DFT results

MS2 gives SnGeO2 in No. 26 a harmonic mean of the directional hole effective masses of 0.543 mₑ.
As measured, unstrained Ti4AlN3 (P63/mmc) has a volume of 11.33 Å³/atom (diffraction). PET-MAD-S 1.6+D3(BJ) (machine-learned potential) predicts that Ti4AlN3 in P63/mmc (+3% uniaxial strain along [0001]) has a volume of 11.3 Å3/atom.
DFT (PBE) gives Hf2ZrTiO8 in No. 35 (-2% uniaxial strain along [100]) a harmonic mean of the directional hole effective masses of 2.016 mₑ, a strain energy Es of 5.926 meV/atom and a uniaxial tensile stress (negative in compression) of -7.519 GPa.
DFT (PBEsol) gives YLaSi2O7 in C2 (remark: doubtful) a harmonic mean of the directional hole effective masses of 2.426 mₑ.
Measurements on NbReS4 (alloy, P-6m2) find an optical gap of 1.03 eV (1 layer, FTIR absorption onset). rev-vdW-DF2 gives NbReS4 in P-6m2 (at 2 GPa) a computed band gap Eg of 0.00 eV.
r²SCAN+rVV10 predicts that AgSbI4 in No. 156 (remark: doubtful: it includes the strain energy of another functional's geometry) has an E_f of -0.39 eV/atom.
SevenNet-l3i5 (machine-learned potential) predicts that TiSiC2 in No. 186 has a volume of 12.0 Å3/atom.
DFT (PBE) gives ZrWC in P3m1 a volume of 14.5 Å3/atom.
Experimentally, PtPb4 (P4/nbm) has a volume of 26.55 Å³/atom (diffraction). DFT (PBE) predicts that PtPb4 in No. 125 has a volume of 28.9 Å3/atom.
DFT (PBEsol) gives Ge5SSe4 in No. 166 a unit-cell edge length a of 3.902 Å, a unit-cell parameter c of 47.76 Å, a crystal density of 5.624 g cm⁻³ and an average nearest-neighbor distance ⟨dNN⟩ of 2.751 Å.
DFT (PBEsol) predicts that InAl5Sb6 in P3m1 has an E_f of -0.09 eV/atom.
DFT (r2SCAN) gives Sc3In3AlN7 in Cm (+2% biaxial strain in the (001) plane) a unit-cell edge length a of 14.22 Å, a b-axis lattice constant of 3.261 Å, a unit-cell parameter c of 7.778 Å, a crystal density of 6.018 g cm⁻³, an average nearest-neighbor distance ⟨dNN⟩ of 2.224 Å and a shortest Al–neighbor distance in the first coordination shell of 2.122 Å.